Computed values

Formula, Symmetry, System, experiment, Method, Remark, Result
Sr8Co3Ga4CrAs4O12, P-42m, -, -, r2SCAN meta-GGA, -, mean atomic volume 15.2 Å^3/atom
In2TeSe4, C2, -, -, r2SCAN+rVV10, -, theoretical density 5.53 g cm⁻³; cohesive energy E_c 3.13 eV/atom
ZnBeSe2, I-42d, -, -, r2SCAN meta-GGA, -, compression modulus 72 GPa
ZrTi2Mo18Se24, P-1, -, -, r2SCAN meta-GGA, -, formation energy per atom -0.75 eV/atom
Sc3GaO4, P2_1/c, -, -, r2SCAN meta-GGA, -, magnetic moment per atom 0.00 Bohr magnetons per atom
In4As3P, P-43m, -, -, r2SCAN+rVV10, -, shear elastic modulus 30 GPa; Young's modulus E 77 GPa
NaAlPo2, I-42d, (101) surface, -, r2SCAN meta-GGA, may be polar, γ_surf 0.37 J m⁻²
CuS, P-3m1, -, "CuS (hexagonal, P63/mmc): formation enthalpy = -53 kJ/mol", r2SCAN+rVV10, -, formation energy per atom -0.24 eV/atom
CrSnSeO4, P1, -, -, r2SCAN+U+rVV10, -, computed min. direct gap 1.54 eV
Pd3RhSe4, P2/m, -, -, r2SCAN meta-GGA, -, formation energy per atom -0.32 eV/atom
Ti12Mn12N5, F-43m, -, -, DFT (PBEsol), -, compression modulus 227 GPa
Mn8Ni6ZnGaSb8, F-43m, -, -, r2SCAN meta-GGA, -, magnetic moment per atom 1.54 Bohr magnetons per atom
wurtzite-derived beta-CuGaO2, -, -, "band gap = 1.47 eV (powder, diffuse reflectance absorption edge)", HSE06 hybrid DFT, -, computed min. direct gap 1.74 eV; computed band gap with SOC 1.53 eV
Ti5C2S, Pmmn, -, -, r2SCAN meta-GGA, the magnetic order is undecided, magnetic moment per atom 0.03 Bohr magnetons per atom
Sr3Sc2Si3O12, Ia-3d, -, -, HSE06 hybrid DFT, -, computed E_gap 5.51 eV
VSn4, Cmmm, -, -, r2SCAN meta-GGA, -, mean atomic volume 24.8 Å^3/atom